| compound | space group | system | method | V/N [Å³ per atom] | measured |
|---|---|---|---|---|---|
| Mn2CuNiSe4 | P-42m | - | PBEsol | 20 | - |
| BeFe2Si | Fm-3m | - | PET-OMat-S (machine-learned potential) | 10 | - |
| Sr2ZrPbO6 | I4/m | - | SevenNet-0 (machine-learned potential) | 15 | - |
| SbCr2AlO6 | R3 | - | r2SCAN+rVV10 | 10 | - |
| NaSeO4 | P-1 | - | PBEsol | 14 | - |
| Nb11Mo | Immm | - | PET-MAD-S 1.6 (machine-learned potential) | 18 | - |
| Pd3Ni2AgIn2 | R3m | - | HSE06 | 15 | - |
| CaAgAs | P-6m2 | - | PBEsol | 22 | CaAgAs (P-62m): volume 21.32 Å³/atom (diffraction) |
| KPtF3 | Pm-3m | - | PET-MAD-S 1.6 (machine-learned potential) | 16 | - |
| CdGe2O5 | P-1 | - | PBEsol | 11 | - |
| ZrGa | Cmcm | - | HISS | 19 | ZrGa (I41/amd): volume 19.20 Å³/atom (diffraction) |
| La4HF3Cl8 | Imm2 | at 0.5 gigapascals | rVV10 | 23 | - |
| GeSi2 | P-3m1 | (0001) biaxial strain, ε = -2.4% | r²SCAN | 20 | - |
| BaAg2GeSSe3 | Cm | - | MACE-MPA-0 (machine-learned potential) | 27 | - |
| Sc6Sn2N | P-3m1 | - | BEEF-vdW | 20 | - |
| La2CuP2O | C2/m | - | r²SCAN | 20 | - |
| CoCu | P-3m1 | at 10 GPa | EAM (force field) | 11 | - |
| GaAl2As3 | P3m1 | - | PBEsol | 23 | - |
| SnCd3STe3 | P3m1 | - | N12 | 33 | - |
| W2Mo2NbCrC6 | Cm | (001) biaxial strain, ε = -1.2% | HISS | 10 | - |
| ordered HgSe0.125Te0.875 | Pmm2 | (001) biaxial strain, ε = +1.2% | PBEsol | 34 | - |
| Ag7Pb | Fm-3m | - | HSE06 | 19 | - |
| IrPt2PdSi4 | Pm | -2.4% [001] uniaxial strain | PBEsol | 14 | - |
| Cu3AgSn2S4Se2 | P1 | - | r²SCAN | 22 | - |